Simulation summary

α-GeSe (Pnma)
functional: r²SCAN+D3
remark: D3 may have made this false
cell volume per atom: 23.9 A^3/atom
expt.: volume = 22.57 Å³/atom (diffraction)

α-CaF₂
functional: AM05
C33: 160 GPa
C44: 30.9 GPa
C66: 30.9 GPa
expt.: C44 = 33.92 GPa (single crystal), C66 = 33.8 GPa (fluorite, single crystal)

cubic Laves phase ZrCo₂
functional: optB86b-vdW
cell volume per atom: 13.4 A^3/atom
expt.: volume = 13.89 Å³/atom (diffraction)

σ-Ta₂Al
functional: r²SCAN+D3
cell volume per atom: 16.7 A^3/atom

calcite CaCO₃
functional: HSE06+D3
unit-cell edge length a: 4.981 Å
c lattice constant: 16.863 Å
expt.: a = 4.99, c = 17.002 Å (trigonal)

hexagonal Ce₂O₃
functional: BEEF-vdW
calculated lowest direct bandgap: 0.28 eV
expt.: band gap = 2.4 eV (optical measurement)

LuMnO3 (P63cm)
functional: revPBE
bulk elastic modulus: 149 GPa

hexagonal Mn₃Ge
functional: revPBE+D3
unit-cell edge length a: 5.096 Å
c lattice constant: 4.162 Å
expt.: a = 5.36, c = 4.32 Å (hexagonal DO19)

PbO-type FeTe
functional: PBE0
cell volume per atom: 30.2 A^3/atom
expt.: FeTe (P63/mmc): volume = 17.67 Å³/atom (diffraction)

rock-salt KCl (Fm-3m)
functional: DFT (LDA)
highest Γ phonon frequency (with NAC): 222 1/cm
LO phonon frequency at Γ: 222 1/cm
expt.: zone-centre LO phonon = 212 cm⁻¹ (NaCl structure, electric-field-induced Raman)

Ruddlesden-Popper Sr2TiO4 (I4/mmm)
functional: optB86b-vdW
heat of formation: -3.29 eV/atom
expt.: formation enthalpy = -2287.4 kJ/mol, or -3.3868 eV/atom (298 K)

C15 CePt₂
functional: DFT-PBE
heat of formation: -1.00 eV/atom

Tl2Cu2SnS4 (Ibam)
functional: vdW-DF3-opt2
unit-cell edge length a: 5.296 Å
b-axis length: 11.382 Å
c lattice constant: 13.494 Å
expt.: a = 5.379, b = 11.268, c = 13.413 Å (175 K, diffraction, on the paper's own axes)

zabuyelite (Li₂CO₃)
functional: rev-vdW-DF2
cell volume per atom: 9.8 A^3/atom
expt.: volume = 9.74 Å³/atom (diffraction)

CrB-type ScSi
functional: BEEF-vdW, with its ensemble's spread
heat of formation: -0.81 eV/atom

BaV2O6·H2O (P212121)
functional: DFT (r2SCAN)
calculated band gap: 3.51 eV